At the HSE06 level, CsSn2Br5 (space group I4/mcm) (+3% uniaxial strain along [110], other dimensions held) shows a calculated Eg^dir of 3.351 eV. Experiment gives unstrained CsSn2Br5 (I4/mcm) an optical gap of 3.3 eV (powder, diffuse reflectance). According to PBEsol, FeCo9Pt2 (space group #156) (+1% biaxial strain parallel to (11-20)) has a unit-cell parameter a of 2.577 Å, a length of lattice vector c of 24.55 Å, a theoretical density of 11.58 g cm⁻³, a mean nearest-neighbor separation of 2.453 Å, a shortest Fe nearest-neighbour distance of 2.495 Å and a longest Fe bond length in the first coordination shell of 2.683 Å. At the PBEsol level, C8H6O2 (space group #14) (remark: doubtful: it includes the strain energy of another functional's geometry) shows an enthalpy of formation of -0.1 eV per atom. At the r²SCAN+D3(BJ) level, Mo2VReS8 (space group #44) (+2.4% biaxial strain in (010), no Poisson relaxation) shows a mean nearest-neighbor separation of 2.391 Å, a shortest Re nearest-neighbour distance of 2.387 Å and a longest Re bond length in the first coordination shell of 2.393 Å. According to LDA, SrScS2 (space group #166) has an enthalpy of formation of -2.2 eV per atom. At the r2SCAN level, Ba2Mn2Rh2As3P (space group C2) (at 4.5 GPa) shows a longest Rh bond length in the first coordination shell of 2.373 Å and a volume change of -4.876 %. According to r2SCAN, MoTa2Nb4 (space group #12) (at 3 gigapascals) has a unit-cell parameter a of 10.29 Å, a unit-cell edge length b of 3.255 Å, a length of lattice vector c of 7.352 Å, a theoretical density of 11.32 g cm⁻³, a mean nearest-neighbor separation of 2.764 Å and a shortest Ta nearest-neighbour distance of 2.750 Å. According to PET-OMat-S (machine-learned potential), Co7Al (space group Fm-3m) (+2.25% biaxial strain in the (001) plane, other dimensions held) has a strain energy Es of 12.15 meV atom⁻¹ and an avg. in-plane stress (+ = tension) of 7.627 GPa. According to SevenNet-0 (machine-learned potential), CaPb2S3 (space group #164) has an atomic volume of 26 Å³/atom. According to PET-MAD-S 1.6 (machine-learned potential), CaMgPH (space group #166) (-1% biaxial strain parallel to (0001)) has a strain energy Es of 1.489 meV atom⁻¹ and an avg. in-plane stress (+ = tension) of -1.295 GPa. According to MGGAC, TiCoSi (space group #62) (-1.6% biaxial strain parallel to (001)) has an average DOS within approximately ±0.4 eV of the Fermi level of 0.700 states/eV per atom. According to PBEsol+DMFT, infinite-layer LaNiO2 has a calculated energy band gap of 0.0 eV. At the r²SCAN+rVV10 level, In2ZrCl6 (space group #164) shows an orientationally averaged effective hole mass (harmonic average) of 0.879 mₑ. At the AM05 level, Cu2CdSnSe3Te (space group #40) shows a calculated energy band gap of 0.0 eV. At the BEEF-vdW level, RuIrNi3Al5 (space group #2) (67% unlike-species pairs, P-1 ordering) shows an average DOS within approximately ±0.4 eV of the Fermi level of 0.544 states/eV per atom. At the r²SCAN+D3(BJ) level, Ti2W2SSe7 (space group #156) shows an average DOS within approximately ±0.4 eV of the Fermi level of 0.258 states/eV per atom.